GGA-PBEsol gives GeSi2O6 in C222, no. 21 (+1.6% [001] uniaxial strain) a lattice parameter a of 5.142 Å, a b of 9.009 Å, a c of 5.786 Å, a crystallographic density Dx of 2.785 g cm⁻³, an average nearest-neighbor distance of 1.641 Å and an average transverse strain of -0.704 %.

GGA-PBE gives RbCuAlN2 in P-4m2 (+1% biaxial strain in the (001) plane) a lattice parameter a of 3.721 Å, a c of 6.319 Å, a crystallographic density Dx of 3.871 g cm⁻³, an average nearest-neighbor distance of 2.208 Å, a minimum first-shell distance around Cu of 1.989 Å and a d_max from Cu to its first coordination shell of 1.989 Å.

GGA-PBEsol predicts that Cs2PbGeI6 in Fm-3m has a lattice parameter a of 12.08 Å, a crystallographic density Dx of 4.924 g cm⁻³, an average nearest-neighbor distance of 3.209 Å, a minimum first-shell distance around I of 2.918 Å and a d_max from I to its first coordination shell of 3.122 Å.

GGA-PBE predicts that In3Sc2YN6 in Cm, no. 8 (-1.2% (001) biaxial strain) has a lattice parameter a of 16.82 Å, a b of 3.288 Å, a c of 5.804 Å, a crystallographic density Dx of 6.636 g cm⁻³, an average nearest-neighbor distance of 2.282 Å and a minimum first-shell distance around In of 2.279 Å.

r²SCAN+D3(BJ) gives 1T-PtS2 a lattice parameter a of 3.552 Å, a c of 5.089 Å, a crystallographic density Dx of 7.742 g cm⁻³, an average nearest-neighbor distance of 2.387 Å and a shortest distance between platinum and a neighbouring atom of 2.387 Å. When it is measured, a = 3.537 Å (CdI2 type) and the density is 7.66 g/cm³ (hexagonal, powder).

rev-vdW-DF2 gives ordered PbS0.5Se0.5 in Amm2, no. 38 a lattice parameter a of 4.389 Å, a b of 4.213 Å, a c of 11.83 Å, a crystallographic density Dx of 7.976 g cm⁻³ and an average nearest-neighbor distance of 2.779 Å.

GGA-PBEsol gives Ga2CuAgSe4 in I-4, no. 82 (-2% (001) biaxial strain) a lattice parameter a of 5.625 Å, a c of 11.50 Å, a crystallographic density Dx of 5.721 g cm⁻³, an average nearest-neighbor distance of 2.421 Å, a minimum first-shell distance around Ga of 2.434 Å and a d_max from Ga to its first coordination shell of 2.441 Å.

GGA-PBEsol predicts that Ru4GeSi3 in R3 has a lattice parameter a of 6.657 Å, a c of 8.254 Å, a crystallographic density Dx of 8.824 g cm⁻³ and an average nearest-neighbor distance of 2.397 Å.

GGA-PBE predicts that ordered AlP0.5As0.5 in R3m, no. 160 (-0.75% [11-20] uniaxial strain) has a lattice parameter a of 3.971 Å, a c of 19.49 Å, a crystallographic density Dx of 3.007 g cm⁻³, an average nearest-neighbor distance of 2.407 Å, a minimum first-shell distance around P of 2.386 Å and a d_max from P to its first coordination shell of 2.414 Å.

r²SCAN predicts that MoNb5C3B3 in P3m1, no. 156 (P = 7.5 GPa) has a lattice parameter a of 3.234 Å, a c of 14.93 Å, a crystallographic density Dx of 7.724 g cm⁻³, an average nearest-neighbor distance of 2.192 Å, a d_max from B to its first coordination shell of 2.625 Å and a relative change in volume ΔV/V0 of -2.588 %.

GGA-PBE gives NbTaCN in P3m1, no. 156 (+1% (0001) biaxial strain) a lattice parameter a of 3.065 Å, a c of 5.468 Å, a crystallographic density Dx of 11.19 g cm⁻³, an average nearest-neighbor distance of 2.225 Å, a minimum first-shell distance around C of 2.214 Å and a d_max from C to its first coordination shell of 2.220 Å.

GGA-PBE predicts that tetragonal TiBaO3 (+2% (110) biaxial strain) has a lattice parameter a of 4.019 Å, a c of 4.312 Å, a crystallographic density Dx of 5.563 g cm⁻³, an average nearest-neighbor distance of 2.093 Å, a minimum first-shell distance around Ba of 2.814 Å and a d_max from Ba to its first coordination shell of 3.066 Å. In the lab, unstrained TiBaO3 (tetragonal perovskite, P4mm) shows a = 3.992, c = 4.038 Å (300 K, high-resolution XRD). In the lab, unstrained TiBaO3 (tetragonal, P4mm) shows a density of 6000 kg/m³.